compound  space group  system  measured  functional  remark  result
Cs4 Hf1 Se4  I-42m, no. 121  neutral selenium monovacancy, in the selenium-rich limit  -  r2SCAN+rVV10  -  E_form 4.7 eV
BaTi6O13  P-1  -  -  HSE  -  theoretical smallest direct gap 4.34 eV
calcite-type manganese carbonate  -  -  -  r2SCAN+U+rVV10  -  theoretical smallest direct gap 4.44 eV
Cd1 In1 P1 S1  R3m, no. 160  -  -  r2SCAN+rVV10  -  formation energy -0.6 eV per atom
In27AsP26  F-43m  -  -  an optimally tuned hybrid (PBE-based)  -  tuned short-range Hartree–Fock exchange fraction 25.7 %; spread of the Wannier function used for tuning 3.21 Å²
Ru1 Si1 Sr1  P4/nmm, no. 129  -  -  r²SCAN  -  volume 26 Å^3/atom
thallium indium disulfide-III  -  -  -  r2SCAN+rVV10  -  bulk modulus 57 GPa
berlinite-type gallium phosphate  -  -  band gap = 7.1 eV, density = 3.54 g/cm³ (trigonal (quartz form), X-ray density)  HSE  -  theoretical smallest direct gap 6.77 eV; ρ 3.42 g/cm^3; energy above the convex hull of competing phases 8 meV/atom
Ca3InO  Pm-3m  (211) surface  -  r²SCAN  -  work function 2.8 eV
Dy2 O1 S2  Pnma, no. 62  -  -  HSE  4f levels left out  theoretical band gap 3.1 eV
Pd3Bi2S2  C2/m  -  -  r²SCAN  -  volume 21 Å^3/atom
cubic titanium trialuminide  -  -  -  r²SCAN  -  E_form of the lowest-energy stoichiometric antisite pair 1.45 eV